Calculated properties

At the DFT-PBE level, La2CuAl in P4/mmm shows a volume of 26.0 Å³ per atom.

At the AIREBO (force field) level, cubic diamond (C) ((001)-plane biaxial strain: -2%) (remark: without LO-TO splitting) shows a highest zone-center phonon of 1735 cm⁻¹. Measurements on unstrained C (diamond, Fd-3m) find a highest zone-centre phonon of 1333 cm⁻¹ (single crystal, confocal micro-Raman).

According to PET-OMAD-S (machine-learned potential), ordered CdSe0.5Te0.5 in Cm (biaxially strained by +2% in the (001) plane, cell otherwise fixed) has an energy relative to the unstrained cell of 7.535 meV/atom and a mean in-plane stress, positive in tension of 1.849 GPa.

At the DFT-r2SCAN level, ordered YSc0.5Al0.5N2 in Cm shows a mean distance from the Al site to its 6 nearest neighbours of 2.280 Å.

According to HSE06@PBE, HfSi2N4 in Cc (at 2 gigapascals) has a calculated band gap of 3.20 eV.

At the PET-OMat-S+D3(BJ) (machine-learned potential) level, Sb2S3 in R-3m ((0001)-plane biaxial strain: +1.2%) shows a volume of 24.1 Å³ per atom. As measured, unstrained Sb2S3 (Pnma) has a volume of 24.36 Å³/atom (diffraction).

According to DFT-PBEsol, HfSiO4 in P2 has a formation energy of -2.98 eV per atom. As measured, HfSiO4 (I41/amd) has a formation enthalpy of -2050 kJ/mol (powder, 298 K, drop solution calorimetry).

According to DFT-PBEsol, CoPtNi2Si4 in Pm has a volume of 12.5 Å³ per atom.

According to PET-OMat-S (machine-learned potential), Co3PtGeSi3 in R3 ((11-20)-plane biaxial strain: -0.75%) has an energy relative to the unstrained cell of 1.330 meV/atom and a mean in-plane stress, positive in tension of -2.286 GPa.

At the DFT-PBE level, Sc2BiAlO6 in R3 shows an electron effective mass of 0.90 electron masses.

According to DFT-PBEsol, K2SeBr6 in Fm-3m (+0.5% biaxial strain in the (001) plane) has a density of 3.796 g/cm³, a mean distance to the nearest neighbour of 2.808 Å, a shortest distance from Se to its first shell of neighbours of 2.564 Å, a longest distance from Se to its first shell of neighbours of 2.567 Å and a strain normal to the (001) plane of -0.538 %.

According to DFT-r2SCAN, Pt2Si in I4/mmm has a density of states within about 0.2 eV of the Fermi level of 0.236 states/eV per atom and a mean Fermi velocity of 11.10 10⁵ m/s.